Within PBEsol, In2GaAs3 (I-4m2, No. 119) (under biaxial strain of +2.4% in the (001) plane) (remark: without LO-TO splitting) is found to have an ω_max(Γ) of 233 cm⁻¹.
Zr10AlCd6Sn (P-31m, No. 162) was studied in SevenNet-l3i5 (machine-learned potential) (remark: without LO-TO splitting), where its ω_max(Γ) equals 242 cm⁻¹.
Within PET-OMat-S (machine-learned potential), MnCuTe2 (P4/mmm) (remark: without LO-TO splitting) is found to have an ω_max(Γ) of 159 cm⁻¹.
cubic PbHfO3 (Pm-3m) was studied in CHGNet 0.3.0 (machine-learned potential) (remark: without LO-TO splitting), where its ω_max(Γ) equals 529 cm⁻¹.
Pb3SnTi2O9 (Cm, No. 8) was studied in MACE-MPA-0+D3(BJ) (machine-learned potential) (remark: without LO-TO splitting), where its ω_max(Γ) equals 779 cm⁻¹.
Within PET-OMat-S (machine-learned potential), NbSi2CGe2 (Imm2, No. 44) (remark: without LO-TO splitting) is found to have an ω_max(Γ) of 784 cm⁻¹.
GaAlSb2 (P3m1) was studied in PET-OMAD-S (machine-learned potential) (remark: without LO-TO splitting), where its ω_max(Γ) equals 324 cm⁻¹.
In3Ag5Se4 (Cm) was studied in MACE-MPA-0 (machine-learned potential) (remark: without LO-TO splitting), where its ω_max(Γ) equals 213 cm⁻¹.
CdCu3S2Se2 (P3m1, No. 156) was studied in PET-OMAD-S (machine-learned potential) (remark: without LO-TO splitting), where its ω_max(Γ) equals 324 cm⁻¹.
ordered In0.5Ga0.5N (P3m1, No. 156) was studied in r2SCAN (remark: without LO-TO splitting), where its ω_max(Γ) equals 661 cm⁻¹.
MgCuO2 (R-3m) was studied in PET-OMat-S (machine-learned potential) (remark: without LO-TO splitting), where its ω_max(Γ) equals 480 cm⁻¹.
Within LDA, SnGe (P63mc) (remark: without LO-TO splitting) is found to have an ω_max(Γ) of 243 cm⁻¹.
ZrTiO4 (I-4m2) was studied in r2SCAN (remark: without LO-TO splitting), where its ω_max(Γ) equals 662 cm⁻¹. In experiments on ZrTiO4 (zirconium titanate, Zr/Ti disordered, Pbcn), the highest zone-centre phonon is 790 cm⁻¹ (powder, Raman spectroscopy).
BiCuSeO (P4/nmm, No. 129) (-3% biaxial strain in (110), no Poisson relaxation) was studied in PET-OMat-S (machine-learned potential) (remark: without LO-TO splitting), where its ω_max(Γ) equals 458 cm⁻¹.
rorisite (CaFCl) (P4/nmm) was studied in r2SCAN (remark: without LO-TO splitting), where its ω_max(Γ) equals 351 cm⁻¹.
Within rigid-ion Morse (force field), ordered Sn0.5Si0.5O2 (Cmmm, No. 65) (under biaxial strain of +0.5% in the (010) plane) (remark: without LO-TO splitting) is found to have an ω_max(Γ) of 930 cm⁻¹.
Within SevenNet-l3i5+D3(BJ) (machine-learned potential), BaCl2 (P-62m, No. 189) (-1% [11-20] uniaxial strain) (remark: without LO-TO splitting) is found to have an ω_max(Γ) of 220 cm⁻¹.
Within optB88-vdW, ZrSSe (P3m1, No. 156) (+2.4% strain along the [11-20] axis, no transverse cell relaxation) (remark: without LO-TO splitting) is found to have an ω_max(Γ) of 298 cm⁻¹.
NaBiS2 (R-3m) was studied in PBE (remark: without LO-TO splitting), where its ω_max(Γ) equals 245 cm⁻¹.
CrSi2 (P6422, No. 181) (-1.2% [0001] uniaxial strain) was studied in PET-OMat-S+D3(BJ) (machine-learned potential) (remark: without LO-TO splitting), where its ω_max(Γ) equals 501 cm⁻¹. In experiments on CrSi2 (P6222), the highest zone-centre phonon is 456 cm⁻¹ (the highest Raman-active mode, at 295 K, by Raman spectroscopy, on a single crystal).
Within PET-OMAD-S (machine-learned potential), Zr3Si3N8 (R3, No. 146) (remark: without LO-TO splitting) is found to have an ω_max(Γ) of 887 cm⁻¹.
Within WC, B2 PtAl (remark: without LO-TO splitting) is found to have an ω_max(Γ) of 220 cm⁻¹.
LiPdGa2 (Fm-3m, No. 225) (under 10 GPa pressure) was studied in LDA (remark: without LO-TO splitting), where its ω_max(Γ) equals 409 cm⁻¹.
Within PBE, Sr4P3 (I-43d, No. 220) (remark: without LO-TO splitting) is found to have an ω_max(Γ) of 223 cm⁻¹.